DFT results

1. siderite (FeCO3) [R-3c], spins ferromagnetic: LDA+U electronic density of states near the Fermi level (within about 0.4 eV) 0.510 states/eV per atom, spin polarisation near the Fermi level -100 %, maximum local spin moment 3.615 μ_B [measured: FeCO3 (calcite type, R-3c): ordered moment 5 μB (for Fe, neutron diffraction)]
2. SnSi₂Ge₃ [I4̄m2]: DFT (r2SCAN) (remark: without LO-TO splitting) maximum zone-center phonon frequency (no LO-TO splitting) 391 cm-1
3. Cu₂BiCl [R3m]: MACE-MPA-0 (machine-learned potential) G_VRH 11.48 GPa, E_Hill 31.88 GPa, c11 51.69 GPa, c12 41.24 GPa, c13 31.31 GPa, c33 141.8 GPa
4. KBiTi2O6 [C2/m]: DFT-PBE orientationally averaged effective hole mass (harmonic average) 0.702 m_0
5. FeCo [Pm-3m]: LDA (VWN) net spin moment 2.17 Bohr magnetons per atom [measured: saturation moment per atom 2.5 μB (0 K)]
6. Sn2S3Se, sheet, +1.5% uniaxial strain along a shortest lattice vector: hybrid DFT (HSE06) computed smallest direct gap 1.801 eV
7. SnSSe [P3m1]: PBE+D3(BJ) a-axis length 3.746 angstrom, c 23.73 angstrom, ρ 5.292 g/cm^3, avg. NN distance rNN 2.646 angstrom, shortest Sn nearest-neighbour distance 2.600 angstrom, longest Sn bond length in the first coordination shell 2.706 angstrom
8. wurtzite Si₀.₅Ge₀.₅: DFT-PBEsol computed smallest direct gap 0.309 eV
9. fergusonite LaNbO₄ [C2/c], -1.5% equibiaxial strain in (001): DFT-PBEsol a-axis length 7.133 angstrom, lattice constant b 11.24 angstrom, c 5.135 angstrom, ρ 6.140 g/cm^3, avg. NN distance rNN 1.974 angstrom, shortest O nearest-neighbour distance 1.855 angstrom [measured: LaNbO4 (C2/c): a = 7.358, b = 11.538, c = 5.213 Å (single crystal, single-crystal X-ray diffraction, on the paper's own axes); unstrained LaNbO4 (monoclinic, C2/c): density 5.906 g/cm³ (powder, X-ray density, XRD unit cell)]
10. KLaHfTiO6 [F-43m], at 12 GPa: r2SCAN+rVV10 (remark: doubtful) orientationally averaged effective hole mass (harmonic average) 1.257 m_0
11. ordered PbZr₀.₅Ti₀.₅O₃ [I4mm]: DFT-PBEsol cell volume per atom 13.3 A^3/atom
12. TaNbC [P3m1]: DFT (r2SCAN) formation energy -0.68 eV/atom
13. Ti₂Co₃Ag [R3̄m]: EAM (force field) lowest zone-centre optic mode frequency (negative when imaginary) -32.44 cm-1
14. MgV2O4 [I41/amd], +0.5% biaxial strain in the (001) plane: CHGNet 0.3.0 (machine-learned potential) strain energy 0.264 meV/atom, average in-plane normal stress (+ tensile, − compressive) 0.078 GPa
15. Ti₈CN₃ [C222], +1% equibiaxial strain in (001): DFT-PBEsol longest C bond length in the first coordination shell 2.082 angstrom, strain perpendicular to the (001) plane -0.780 %
16. Pr2NiTiO6 [Fm-3m], at 4 GPa: DFT (r2SCAN) total density of states (TDOS) at EF 1.938 states/eV per atom, spin polarisation near the Fermi level 100 %, maximum local spin moment 2.037 μ_B
17. Al3GaAs4 [P3m1]: MACE-MPA-0 (machine-learned potential) G_VRH 33.61 GPa, E_Hill 88.49 GPa, c11 127.5 GPa, c12 62.25 GPa, c13 47.18 GPa, c33 155.0 GPa
18. MoN [P6₃/mmc], +1.6% equibiaxial strain in (101̄0): DFT (LDA) computed band gap 0.00 eV [measured: unstrained MoN (phase not stated): band gap 0 eV (a metal, no gap)]
19. ordered In₀.₅Al₀.₅Sb [P4̄m2]: MACE-MPA-0+D3(BJ) (machine-learned potential) (remark: without LO-TO splitting) maximum zone-center phonon frequency (no LO-TO splitting) 294 cm-1
20. TaSiC2 [P63mc], at 12 GPa: WC computed band gap 0.00 eV
21. NiSc [Pm-3m], -3% biaxial strain in the (001) plane: MS2 mean Fermi speed 6.076 10⁵ m/s
22. ZrVWC2 [R3m], +2.4% biaxial strain in the (0001) plane: PET-OMat-S (machine-learned potential) strain energy 16.87 meV/atom, average in-plane normal stress (+ tensile, − compressive) 9.318 GPa
23. ordered Ge₀.₇₅Si₀.₂₅ [Cm]: HSE06@PBE computed band gap 0.89 eV
24. ordered Mg₀.₅Cd₀.₅Se [I4̄2d]: DFT (LDA) cell volume per atom 26.1 A^3/atom